According to PBE, a two-dimensional crystal of BiIn2SbTe6 (+1% uniaxial strain along a shortest lattice vector) (remark: doubtful: the gap is so narrow that the bands may be crossed or inverted) has a calculated Eg (direct) of 0.053 eV.
According to PBE, CaSrTi2O6 in Pmm2, #25 has a crystallographic density Dx of 4.325 g/cm3, an average nearest-neighbor distance ⟨dNN⟩ of 2.013 Å, an a-axis length of 3.879 Å, a unit-cell edge length b of 7.755 Å, a lattice parameter c of 4.078 Å and a mean distance between the titanium site and the 6 closest atoms of 1.984 Å.
At the MACE-MPA-0 (machine-learned potential) level, In4GaP2As3 in R3m (-0.5% biaxial strain in the (11-20) plane) shows a ΔE vs. the undeformed cell of 0.454 meV atom⁻¹ and an average in-plane stress (tensile positive) of -0.532 GPa.
At the MACE-MPA-0 (machine-learned potential) level, InGa2AlS6 in R3, #146 shows a bulk modulus K of 82 GPa.
According to vdW-DF-C09, CuAu-type InGaAs2 (-1.5% biaxial strain in the (001) plane) has a volume per atom of 26 Å³ per atom.
According to r2SCAN, KLaHf2O6 in Fm-3m has a ν (Hill average) of 0.260, a longitudinal sound speed in the polycrystalline material of 6.484 km s⁻¹, a polycrystalline shear wave velocity of 3.691 km s⁻¹ and a θD^el of 508.3 K.
According to PBEsol, GaAlNAs in P3m1, #156 has a density of states within about 0.2 eV of the Fermi energy of 0.146 states/eV per atom and a ⟨vF⟩ of 4.367 10⁵ m/s.
According to LAK, Hf2CN in Fd-3m, #227 has a density of states within about 0.4 eV of the Fermi energy of 0.202 states/eV per atom.
At the PBEsol level, LaLuCO in R3m, #160 (-1.5% uniaxial strain along [0001]) shows a lowest zone-center optical phonon frequency (negative if imaginary) of -174.7 1/cm.
According to PET-OMat-S (machine-learned potential), Ga2AsP in Cm, #8 (-1% uniaxial strain along [001]) has a ΔE vs. the undeformed cell of 0.980 meV atom⁻¹ and a uniaxial stress σ (positive in tension) of -1.433 GPa.
According to SevenNet-l3i5 (machine-learned potential), CdLaScO4 in I4mm, #107 has a formation energy from the elements of -2.2 eV atom⁻¹.
At the PBE+D3(BJ) level, ZrS2 in Fm-3m, #225 shows an a-axis length of 6.198 Å, a crystallographic density Dx of 4.334 g/cm3, an average nearest-neighbor distance ⟨dNN⟩ of 2.684 Å and a smallest separation between any zirconium atom and another atom of 2.684 Å. Measurements on ZrS2 (hexagonal, P-3m1) find a density of 3.87 g/cm³.
At the r2SCAN level, GeO2 in Cc, #9 (remark: doubtful) shows a hole eff. mass (directional harmonic avg.) of 4.978 mₑ.
At the r2SCAN level, Mg3Sb in Pm-3m, #221 shows a ν (Hill average) of 0.301, a longitudinal sound speed in the polycrystalline material of 4.559 km s⁻¹, a polycrystalline shear wave velocity of 2.431 km s⁻¹ and a θD^el of 287.0 K.
At the PBEsol level, AlCNi3 in Pm-3m, #221 (-2.25% biaxial strain in the (001) plane) shows a density of states within about 0.2 eV of the Fermi energy of 0.395 states/eV per atom, a ΔE vs. the undeformed cell of 16.37 meV atom⁻¹ and an average in-plane stress (tensile positive) of -11.78 GPa.
At the PET-OMAD-S (machine-learned potential) level, BeSe in F-43m, #216 (on the lattice of BeS) shows a longitudinal sound speed in the polycrystalline material of 6.703 km s⁻¹, a polycrystalline shear wave velocity of 3.438 km s⁻¹ and a θD^el of 473.8 K.
At the PBE level, Nb4CrGe3 in I4/mcm, #140 shows a formation energy from the elements of -0.4 eV atom⁻¹.
According to WC, delafossite LaCuO2 in R-3m, #166 (+1.5% biaxial strain in the (0001) plane) has a calculated Eg (direct) of 2.368 eV.
At the PBE level, LiBF4 in P-43m, #215 shows a volume per atom of 10 Å³ per atom. Experiment gives LiBF4 (P3121) a volume of 12.67 Å³/atom (200 K, diffraction).
According to PBEsol, LaYSc2O6 in P4/mmm, #123 has a hole eff. mass (directional harmonic avg.) of 0.693 mₑ.
At the HSE06+D3(BJ) level, Na3Bi in Fm-3m (at 2 GPa) shows a calculated Eg (direct) of 0.405 eV. As measured, Na3Bi (6-layer polytype, P63/mmc) has a band gap of 0.07 eV (film, 3 layers, 4.5 K, scanning tunnelling spectroscopy).
At the PBEsol level, PtFeNi6 in Cmmm, #65 shows a net magnetic moment μ of 0.9 μ_B/atom.
At the HSE06@PBE level, Se in P3_121, #152 (+1.5% uniaxial strain along [0001]) (remark: doubtful: the k-points may have missed a band edge, or a crossing of bands) shows a calculated E_gap of 0.9 eV. In the lab, unstrained Se (trigonal, P3121) shows a band gap of 1.87 eV.
At the PBE level, Zr2GeSiO8 in I-4 (remark: doubtful) shows a CBM effective mass of 1.37 mₑ.